DFT results

In2Al5As5P2 [R3m] by SCAN → theoretical band gap 1.22 eV
In$_{3}$N$_{2}$As [P6$_{3}$mc] by DFT-LDA → theoretical band gap 0.00 eV
SrAl$_{2}$O$_{4}$ (strontium monoaluminate) [Pnma], at 2.5 GPa by DD-r2SCANH → theoretical band gap 7.82 eV; vs observed: SrAl2O4 (P21) at ambient pressure: optical gap 6.5 eV (onset of fundamental absorption in VUV spectra)
Ti$_{5}$MoSi$_{2}$ [P$\bar{4}$m2] by r²SCAN → theoretical band gap 0.00 eV
Heusler TiCu$_{2}$Al, -3% uniaxial strain parallel to [110] by HSE → theoretical band gap 0.00 eV
wurtzite magnesium selenide by HSE → theoretical band gap 3.67 eV; vs observed: MgSe (zinc blende, F-43m): band gap 4.05 eV (300 K)
MgZn4Se3Te2 [R3m] by r2SCAN+D4 → theoretical band gap 1.28 eV
NiSe2 [P-3m1], +1.2% biaxial strain in the (0001) plane by DFT-LDA → theoretical band gap 0.00 eV
HfNbTi$_{2}$N$_{4}$ [I4/mmm] by HSE → theoretical band gap 0.00 eV
Hf2Ta2CN [Cmmm] by optB88-vdW → theoretical band gap 0.00 eV
8H-carborundum [P6$_{3}$mc], (0001) in-plane biaxial strain of +1%, no out-of-plane cell relaxation by HSE12s → theoretical band gap 2.64 eV; vs observed: unstrained SiC (8H, P63mc): band gap 2.86 eV (indirect, exciton gap)
Ta$_{6}$MoW$_{3}$ [Amm2] by HSE → theoretical band gap 0.00 eV